Calculated properties

A (110)-oriented surface of tetragonal Ni3RuY4 (space group P4/mmm, No. 123) (4.7 Å film) was studied in PBEsol, where its electronic density of states near the Fermi level (within about 0.2 eV) equals 0.843 states/eV per atom.
The (11-20) surface of CaHg2 (space group P6/mmm) (12.2 Å film) was studied in r2SCAN+D3(BJ)-ATM+SOC (remark: doubtful), where its electronic density of states near the Fermi level (within about 0.2 eV) equals 0.625 states/eV per atom.
Within PBEsol, a (001)-oriented surface of orthorhombic Sn2Cu (space group Pnma, No. 62) (17.6 Å film) is found to have an electronic density of states near the Fermi level (within about 0.2 eV) of 0.406 states/eV per atom.
A (311)-oriented surface of purple gold (Al2Au) (16.3 Å film) was studied in r2SCAN, where its electronic density of states near the Fermi level (within about 0.2 eV) equals 0.387 states/eV per atom.
Within r2SCAN, a (001)-oriented surface of tetragonal In2Zr (space group I4_1/amd, No. 141) (6.8 Å film) (remark: doubtful) is found to have an electronic density of states near the Fermi level (within about 0.2 eV) of 0.472 states/eV per atom.
A (110)-oriented surface of tetragonal Al3Ni2Mn (space group P4/mmm, No. 123) (4.0 Å film) was studied in LDA, where its electronic density of states near the Fermi level (within about 0.2 eV) equals 0.628 states/eV per atom, its spin polarization ratio near the Fermi energy equals -20.85 % and its largest local magnetic moment (spin contribution) equals 3.470 μB.
Within HSEsol, a (11-20)-oriented surface of trigonal CuNb2CS2 (space group P3m1, No. 156) (10.0 Å film) is found to have an electronic density of states near the Fermi level (within about 0.2 eV) of 0.211 states/eV per atom.
Within TASK, a (100)-oriented surface of tetragonal AgAu2Mn (space group I-4m2, No. 119) (8.0 Å film) (remark: doubtful) is found to have an electronic density of states near the Fermi level (within about 0.2 eV) of 0.351 states/eV per atom and a spin polarization ratio near the Fermi energy of -31.10 %.
Within HSE06, tetragonal RuDyAsO (space group P4/nmm, No. 129) is found to have an electronic density of states near the Fermi level (within about 0.2 eV) of 0.176 states/eV per atom, a spin polarization ratio near the Fermi energy of 1.00 % and a largest local magnetic moment (spin contribution) of 4.931 μB. When RuDyAsO (Pmmn) is measured, the ordered moment is 7.6 μB (polycrystal, for Dy, 1.5 K, neutron powder diffraction).
Within r2SCAN, a (100)-oriented surface of orthorhombic RhTi7 (space group Immm, No. 71) (4.6 Å film) is found to have an electronic density of states near the Fermi level (within about 0.2 eV) of 1.539 states/eV per atom.
tetragonal AuRh2Hf2 (space group P4/mbm, No. 127) was studied in r2SCAN (remark: doubtful), where its electronic density of states near the Fermi level (within about 0.2 eV) equals 0.725 states/eV per atom.
A (100) film of TiWCu (about 8 Å thick (on the ordered crystal's own axes), with Ag for the outermost Cu) was studied in HSE12s, where its electronic density of states near the Fermi level (within about 0.2 eV) equals 0.484 states/eV per atom, its spin polarization ratio near the Fermi energy equals 24.71 % and its largest local magnetic moment (spin contribution) equals 1.135 μB.
Within PBEsol, a (001)-oriented surface of tetragonal Rh2Ta (space group I4_1/amd, No. 141) (12.0 Å film) is found to have an electronic density of states near the Fermi level (within about 0.2 eV) of 0.571 states/eV per atom.
A (110)-oriented surface of cubic AlMn2W (space group Fm-3m, No. 225) (6.2 Å film) was studied in LDA, where its electronic density of states near the Fermi level (within about 0.2 eV) equals 0.952 states/eV per atom, its spin polarization ratio near the Fermi energy equals -28.27 % and its largest local magnetic moment (spin contribution) equals 1.854 μB.
A (110)-oriented surface of monoclinic Zn2Cu4Y3 (space group C2/m, No. 12) (3.9 Å film) was studied in HSE06, where its electronic density of states near the Fermi level (within about 0.2 eV) equals 0.602 states/eV per atom.
A (010)-oriented surface of monoclinic Al3Cu2Sr4 (space group C2/m, No. 12) (4.0 Å film) was studied in r2SCAN, where its electronic density of states near the Fermi level (within about 0.2 eV) equals 0.778 states/eV per atom.